Simulation summary

We ran DFT-PBE on Ge3C (space group P3m1, trigonal) (+1.5% shear strain between [1-100] and [0001]) and found that its near-Fermi-level density of states (DOS, window half-width ≈ 0.2 eV) is 0.169 states/eV per atom. As measured, AlP (sphalerite, F-43m) has a band gap of 2.5 eV (298 K). When 2H-AlP is calculated with GW (G0W0@PBE), the calculated VBM–CBM gap is 2.80 eV. When Ga5In2P7 (space group R3m, rhombohedral) (+1.5% biaxial strain in the (0001) plane) is calculated with DFT-PBE, the atomic volume is 22.9 Å3/atom. We ran DFT-PBE on CrLuO3 (space group R-3c, rhombohedral) and found that its net magnetization is 0.00 μB per atom. When ordered Mg0.5Cd0.25Hg0.25Te (space group Cm, monoclinic) is calculated with HSE06@PBE, the calculated VBM–CBM gap is 1.78 eV. We ran DFT-PBE on Mn3GeC2 (space group P6_3/mmc, hexagonal) and found that its net magnetization is 0.00 μB per atom. We ran MACE-MPA-0 (machine-learned potential) on FeRu (space group Cm, monoclinic) (-1% biaxial strain in the (001) plane) and found that its atomic volume is 12.6 Å3/atom. In the lab, CuCl (P63mc) shows a volume of 21.25 Å³/atom (diffraction). When wurtzite CuCl is calculated with DFT-PBEsol, the atomic volume is 18.6 Å3/atom. When SnHfSrCaO6 (space group Pmmm, orthorhombic) is calculated with DFT-r2SCAN, the formation energy is -2.98 eV per atom. When a 2D form of GeSSe (on the lattice of SnSSe) is calculated with DFT-PBE, the lowest optical phonon frequency at Γ (imaginary shown as negative) is 113.3 1/cm. When a 2D form of MoO2 is calculated with DFT-HSE06, the calculated VBM–CBM gap is 1.60 eV. We ran r2SCAN+D4 on Zn2MgO3 (space group Cm, monoclinic) (Cm order with 39% unlike pairs) (remark: doubtful: it includes the strain energy of another functional's geometry) and found that its formation energy is -2.12 eV per atom.